hexagonal Sb2Te was studied in BEEF-vdW, where its D(E) averaged from about 0.4 eV below to about 0.4 eV above EF equals 0.152 states/eV per atom. Within r2SCAN, a substitutional lithium impurity at the zinc site (LiZn) in intermetallic TiCu4ZnAl2 (space group P4/mmm, no. 123) (on 1 of 4 sublattice sites) is found to have a lattice parameter a of 4.209 angstrom, a unit-cell parameter c of 5.918 angstrom, an average bond length at the dopant site (12 nearest neighbors) of 2.700 angstrom and a relative change in volume per atom of -0.343 %. Within PBEsol, SnIn2Pd2RhY3 (space group Amm2, no. 38) is found to have a formation energy per atom of -0.88 eV/atom. Within r2SCAN, a neutral In vacancy in Ag9In2Bi (space group P4/mmm) (24-atom cell) is found to have a D(E) averaged from about 0.4 eV below to about 0.4 eV above EF of 0.291 states/eV per atom. Within PBEsol, the (11-20) surface of zirconium zinc indium carbide (Zr4ZnInC2) (space group P-6m2, no. 187) (6.6 Å slab) is found to have a D(E) averaged from about 0.2 eV below to about 0.2 eV above EF of 0.693 states/eV per atom. Within HSE06, the (11-20) surface of cesium potassium gold arsenide (Cs3K2AuAs2) (space group R-3m, no. 166) (14.9 Å slab) is found to have a calculated smallest valence-to-conduction band gap at the same k-point of 0.735 eV. Within PBEsol, intermetallic Rh5Cu (space group C2/m, no. 12) is found to have a D(E) averaged from about 0.2 eV below to about 0.2 eV above EF of 1.573 states/eV per atom, a shear modulus (VRH average) of 127.2 GPa, a Young's modulus (Voigt–Reuss–Hill average) of 329.6 GPa, a Poisson's ratio (Voigt–Reuss–Hill average) of 0.296, a longitudinal wave speed cL in a polycrystal of 6.025 km s⁻¹ and a S-wave velocity of the polycrystalline material of 3.244 km s⁻¹. Within BLYP, a substitutional selenium impurity at the oxygen site (SeO) (site 4 of 11) in bismuth tantalum oxide (Bi4Ta2O11) (space group P-1, no. 2) (on 1 of 22 sublattice sites) (remark: doubtful: it includes the strain energy of another functional's geometry) is found to have a substitution energy E_sub of 3.41 eV. Within DD-r2SCANH, cesium cadmium sulfide (Cs2CdS2) (space group Ibam, no. 72) is found to have a calculated largest energy gap near the Fermi level of 4.375 eV and a calculated HOMO-LUMO energy gap ΔEHL of 4.375 eV. Rh substituting for Co in CoPdP (space group P4/nmm) (1 in 8) was studied in MACE-MPA-0 (machine-learned potential), where its substitution energy E_sub equals 0.13 eV. A substitutional vanadium impurity at the molybdenum site (next to 2 Mo and 6 Ta) in intermetallic Ta3Mo5 (space group P4/mmm, no. 123) (on 1 of 20 sublattice sites) was studied in BEEF-vdW (remark: doubtful: it includes the strain energy of another functional's geometry), where its substitution energy E_sub equals 0.22 eV. A neutral hydrogen interstitial defect (H_i) in intermetallic Ca5Mg (space group P-6m2, no. 187) (24-atom supercell) was studied in r2SCAN-L, where its D(E) averaged from about 0.4 eV below to about 0.4 eV above EF equals 1.108 states/eV per atom. Y substituting for Sc in 2H-ScCuO2 (space group P63/mmc) (1 in 8) was studied in r2SCAN, where its lattice parameter a equals 3.258 angstrom, its unit-cell parameter c equals 11.34 angstrom, its average bond length at the dopant site (6 nearest neighbors) equals 2.232 angstrom and its relative change in volume per atom equals 2.529 %. Within SCAN+rVV10, Al5P4Sb (space group I-4) (remark: doubtful) is found to have an electron effective mass m* of 0.32 m0. Measurements on bulk U2Pt2In (P42/mnm) find a band gap of 0 eV (metallic, no gap). the (100) intermetallic U2Pt2In surface (space group P4_2/mnm, no. 136) (7.4 Å slab) was studied in LDA, where its calculated E_gap equals 0.00 eV. the (001) rock-salt SrS surface (14.9 Å slab) was studied in LDA (remark: doubtful: it includes the strain energy of another functional's geometry), where its surface energy σ equals 0.53 J m⁻².